Computed values

L21 ScPt<sub>2</sub>In; r²SCAN+rVV10; net moment: 0.0 μB per atom
tetragonal Bi<sub>16</sub>O<sub>25</sub> (#121); r²SCAN+rVV10; net moment: 0.0 μB per atom
monoclinic Bi<sub>3</sub>AsTe<sub>3</sub> (#11); r²SCAN+rVV10; net moment: 0.0 μB per atom
tetragonal Zn<sub>2</sub>SnSiAs<sub>4</sub> (#82); r²SCAN+rVV10; net moment: 0.0 μB per atom
monoclinic Li<sub>5</sub>TiAs<sub>3</sub> (#15); DFT-HSE06; net moment: 0.0 μB per atom
cubic Mn<sub>17</sub>Fe<sub>12</sub> (#217); DFT-r2SCAN; net moment: 0.2 μB per atom
orthorhombic Na<sub>4</sub>Al<sub>3</sub>Si<sub>3</sub>O<sub>12</sub>(OCN) (#37); DFT-r2SCAN; net moment: 0.0 μB per atom
hillite Ca<sub>2</sub>Zn(PO<sub>4</sub>)<sub>2</sub>·2H<sub>2</sub>O; r²SCAN+rVV10; net moment: 0.0 μB per atom
monoclinic SrBi<sub>2</sub>O<sub>4</sub> (#12); DFT-r2SCAN; net moment: 0.0 μB per atom
cubic MnPd<sub>2</sub>As (#225); DFT-r2SCAN; net moment: 1.1 μB per atom
cubic MnNi<sub>6</sub>Al (#225); DFT-r2SCAN; net moment: 0.8 μB per atom [expt.: MnNi6Al (alloy, Pm-3m): saturation moment per atom 0.4662 μB (vibrating sample magnetometer down to 4.2 K)]
hexagonal GaTi<sub>3</sub>N<sub>2</sub> (#194); DFT-r2SCAN; net moment: 0.0 μB per atom